DFT results

revTPSS run on hcp Ag (P63/mmc) finished: atomic volume = 17 Å3/atom [lab value: volume 17.81 Å³/atom (diffraction)]